First-principles data

| crystal | space group | case | theory | remark | result | measured |
|---|---|---|---|---|---|---|
| SnBrI3 | P2_1 | under 3 GPa | rVV10 | without LO-TO splitting | maximum zone-center phonon frequency (no LO-TO splitting) 243 cm⁻¹ | - |
| Nb3TaSbN3 | Cm | - | DFT (PBEsol) | - | Debye temperature from elastic wave velocities 428.0 K | - |
| tantalum monoarsenide (TaAs) | I4_1md | shear strain of +1.5% between the [001] and [110] directions | r2SCAN meta-GGA | without LO-TO splitting | maximum zone-center phonon frequency (no LO-TO splitting) 259 cm⁻¹ | TaAs (I41md): highest zone-centre phonon 261 cm⁻¹ (at room temperature, by polarised Raman scattering, on a single crystal) |
| Cd5STe4 | I-4 | - | HSE06 hybrid DFT | - | average volume per atom 33.1 Å³ per atom | - |
| GaAlCdSe3Te | P1 | (100)-plane biaxial strain: +3%, cell clamped out of plane | r2SCAN meta-GGA | - | static dielectric constant ε0 9.8 | - |
| Zn3Au2Rh | P4/mmm | - | r2SCAN meta-GGA | - | average volume per atom 14.8 Å³ per atom | - |
| Ga5PAs4 | I-4 | - | r²SCAN+SOC | - | calculated band gap 1.14 eV | GaP0.2As0.8 (alloy, F-43m): band gap 1.65 eV (300 K, direct, electroreflectance) |
| Cu2SrSiS4 | I-42m | (001) in-plane biaxial strain of +1.2% | r2SCAN meta-GGA | - | out-of-plane strain ε⊥ for the (001) orientation -2.138 % | - |
| Mo2TiSi2C5 | R3m | (0001) in-plane biaxial strain of +1% | r2SCAN meta-GGA | without LO-TO splitting | maximum zone-center phonon frequency (no LO-TO splitting) 783 cm⁻¹ | - |
| ScY2CuN | P4/mmm | - | DFT (PBEsol) | - | bulk modulus B 97 GPa | - |
| WBaAs3 | C2/m | under 4.5 GPa | HSE06 hybrid DFT | - | N(E) within ~0.2 eV of EF 0.224 states/eV per atom | - |
| Pt3Se4Te2 | C2/m | - | N12-SX | - | calculated band gap 0.00 eV | - |
| PbNiIrCd | F-43m | - | DFT-LDA | - | E_f 0.27 eV/atom | - |
| AgInGe2O6 | R3 | - | SevenNet-0 (machine-learned potential) | without LO-TO splitting | maximum zone-center phonon frequency (no LO-TO splitting) 680 cm⁻¹ | - |
| PtK2P2 | Cmcm | - | MACE-MPA-0+D3(BJ) (machine-learned potential) | doubtful: it relaxed to a cell whose proportions differ from the given one's by over 8% | E_f -0.51 eV/atom | - |
| Zn3Au2CuPd6 | Cmmm | under 20 GPa | vdW-DF2 | - | calculated band gap 0.00 eV | - |
| Bi2Lu3La3O6 | Cm | - | mBEEF | - | calculated band gap 0.44 eV | - |
| Zn2CdBeS4 | R3m | - | MGGAC | - | mh* (harmonic average over directions) 0.644 m0 | - |
| ZnBeGe2As4 | I-4 | uniaxially strained by +0.5% along [110] | WC | - | calculated band gap 0.50 eV | - |
| Al5InAsSb5 | P3m1 | under 1.5 GPa | HSE06 hybrid DFT | - | unit cell dimension a 4.320 Å; lattice parameter c 21.12 Å; density 4.541 g/cm³; ⟨dNN⟩ 2.611 Å; minimum first-shell distance around Al 2.439 Å; distance from Al to its farthest first-shell neighbor 2.649 Å | - |
| PtSrSi2 | R-3m | - | HSE06 hybrid DFT | - | N(E) within ~0.2 eV of EF 0.249 states/eV per atom; average band velocity magnitude at EF 8.360 10⁵ m/s | - |
| α-stannous selenide | Pnma | - | rVV10 | - | E_f -0.47 eV/atom | formation enthalpy -88.7 kJ/mol (298.15 K) |
| PdPtAl2 | P4/mmm | fixed Mg2PtPd cell | HSEsol | - | N(E) within ~0.2 eV of EF 0.304 states/eV per atom; average band velocity magnitude at EF 10.12 10⁵ m/s | - |
| Al2BiLaO6 | Imm2 | uniaxially strained by -3% along [100] | DFT (PBEsol) | doubtful: this method may have relaxed the cell to another structure than the given one | lowest zone-center optical phonon frequency (negative if imaginary) 54.46 cm⁻¹ | - |